formula & symmetry & case & method & remark & result & experimental value \\
\hline
Al2BAs3 & P3m1 & - & PBE & - & theoretical band gap 0.4 eV & - \\
InAl2As2Sb & Imm2 & -1% uniaxial strain along [001] & r²SCAN+D3(BJ) & - & theoretical smallest direct gap 0.936 eV & - \\
orthorhombic NiZrGe2Si2 & F222, no. 22 & - & PET-OMat-S (machine-learned potential) & - & lowest optical phonon at the zone centre (negative if imaginary) -65.06 cm⁻¹ & - \\
O3-CrNaO2 & R-3m, no. 166 & - & SevenNet-l3i5 (machine-learned potential) & not the ground state & volume 11 Å³ per atom & - \\
thortveitite-type In2Ge2O7 & C2/m, no. 12 & at 15 GPa & PBEsol & - & volume 12 Å³ per atom & In2Ge2O7 (C2/m) at ambient pressure: volume 12.54 Å³/atom (diffraction) \\
tetragonal ordered Zr0.25Ti0.75O2 & P-4m2, no. 115 & at 4 GPa & GFN1-xTB (tight binding) & doubtful & hole mass (harmonic mean over directions) 3.474 m_e & - \\
fcc Rh & - & - & PBE & - & volume 14 Å³ per atom & volume 13.75 Å³/atom (diffraction) \\
Sn3SSe5 & - & 2D sheet & PBE & - & lattice constant a 6.640 Å; mean distance to the nearest neighbour 2.682 Å; height between the outermost atoms 3.204 Å & - \\
monoclinic WSnAl2O8 & Cm, no. 8 & +1.12% shear strain between [100] and [010] & PBE & - & energy relative to the unstrained cell 0.270 meV/atom; shear stress 0.632 GPa & - \\
Sr2CuO3 & Immm & - & r2SCAN & - & density of states within about 0.2 eV of the Fermi level 0.120 states/eV per atom & - \\
InGa2AlO6 & Cm & +1.6% biaxial strain in the (001) plane, other dimensions held & PBEsol & - & energy relative to the unstrained cell 5.908 meV/atom; mean in-plane stress, positive in tension 5.530 GPa & - \\
orthorhombic GaNaK2P2 & Ibam, no. 72 & - & PBE & - & lattice constant a 6.648 Å; lattice constant b 14.63 Å; lattice constant c 6.435 Å; density 2.471 g/cm³; mean distance to the nearest neighbour 2.804 Å; shortest distance from P to its first shell of neighbours 2.481 Å & a = 6.613, b = 14.49, c = 6.401 Å (diffraction, on the paper's own axes), density 2.521 g/cm³ (orthorhombic, X-ray density) \\
orthorhombic AlCuAgPt & Pmmm, no. 47 & -0.5% uniaxial strain along [010] & r2SCAN & - & density of states within about 0.2 eV of the Fermi level 0.347 states/eV per atom; mean Fermi velocity 7.718 10⁵ m/s; energy relative to the unstrained cell 0.080 meV/atom; uniaxial stress, positive in tension -0.258 GPa & - \\
orthorhombic Sn2CuMgH6 & Amm2, no. 38 & - & rev-vdW-DF2 & - & theoretical band gap 0.0 eV & - \\
Hf3ZrO8 & P-4m2 & - & PBEsol & - & lowest optical phonon at the zone centre (negative if imaginary) 38.80 cm⁻¹; mean electronic relative permittivity 5.249 & - \\
monoclinic ReWS2Se2 & Pm, no. 6 & - & LDA & doubtful: it includes the strain energy of another functional's geometry & formation energy -0.6 eV per atom & - \\
monoclinic NiFe5 & C2/m, no. 12 & +1.2% uniaxial strain along [010] & PBEsol & - & density of states within about 0.2 eV of the Fermi level 1.056 states/eV per atom; spin polarisation near the Fermi level -33.63 %; largest spin moment on one atom 2.484 μB; energy relative to the unstrained cell 0.222 meV/atom; uniaxial stress, positive in tension 0.814 GPa & - \\
orthorhombic CoIrRuTa & Pmmm, no. 47 & - & PBEsol & - & density of states within about 0.2 eV of the Fermi level 0.858 states/eV per atom; mean Fermi velocity 3.841 10⁵ m/s & - \\
cubic Laves phase V2Hf & - & -2% biaxial strain in the (001) plane & SevenNet-0 (machine-learned potential) & - & volume 16 Å³ per atom & unstrained V2Hf (Fd-3m): volume 16.54 Å³/atom (diffraction) \\
tetragonal ordered Hf0.5Zr0.5O2 & I41/a, no. 88 & +0.8% uniaxial strain along [001] & PET-MAD-S 1.6 (machine-learned potential) & - & energy relative to the unstrained cell 0.690 meV/atom; uniaxial stress, positive in tension 2.370 GPa & - \\
MgCo3Ni3Sn6 & Cmm2 & +1.6% biaxial strain in the (001) plane & PET-OMat-S (machine-learned potential) & - & energy relative to the unstrained cell 5.391 meV/atom; mean in-plane stress, positive in tension 3.172 GPa & - \\
tetragonal NiPdFeMn & P4mm, no. 99 & - & r2SCAN & - & magnetic moment 2.0 μB per atom & - \\
VNb2TaO8 & P2/m & +2% uniaxial strain along [100] & PBE & - & volume 12 Å³ per atom & - \\
tetragonal Pt2NiRu & P4/mmm, no. 123 & - & RPBE & - & magnetic moment 0.2 μB per atom & - \\